DFT results

According to HSE, TaVIr2 (I-4m2) has a volume of 15 Å³ per atom.
According to GGA-PBEsol, Ni6Au3ZnCu2 (C2/m) has a volume of 12 Å³ per atom.
Measurements on CdAu2F8 (P4/mcc) find a volume of 15.55 Å³/atom (diffraction). According to optB88-vdW, CdAu2F8 (C2/m) has a volume of 15 Å³ per atom.
According to r²SCAN, HfV3Al2C2 (P3m1) has a volume of 13 Å³ per atom.
In experiments on Ba2Ge (Pnma), the volume is 38.42 Å³/atom (diffraction). According to PET-OMAD-S (machine-learned potential), Ba2Ge (Fm-3m) has a volume of 41 Å³ per atom.
According to PBEsol+D3, KGeAs (P3m1) has a volume of 26 Å³ per atom.
At the HSE level, Ga4SnSb2Te (I-42m) (pressure: 2 GPa) shows a volume of 28 Å³ per atom.
According to r²SCAN, LiCd2AlSe4 (I-4) (at 2 GPa) has a volume of 25 Å³ per atom.
According to HISS, HfSn3Zr4N2 (Fmmm) has a volume of 19 Å³ per atom.
According to HSE12, NbOsBi (F-43m) has a volume of 20 Å³ per atom.
According to GGA-PBEsol, W2Mo3N5 (P-6m2) has a volume of 10 Å³ per atom.
As measured, unstrained SiC (P3m1) has a volume of 10.33 Å³/atom (diffraction). At the r2SCAN+D3(BJ) level, 15R-silicon carbide (R3m) ((11-20) in-plane biaxial strain of +1.6%) shows a volume of 11 Å³ per atom.
At the GGA-PBEsol level, InGaP2 (R-3m) shows a volume of 23 Å³ per atom.
According to rVV10, NiPTe (P3m1) has a volume of 19 Å³ per atom.
At the SG4 level, Sr4Sb2O (I4mm) shows a volume of 30 Å³ per atom.
According to MS0, Ba2AgAuO4 (C2/m) has a volume of 18 Å³ per atom.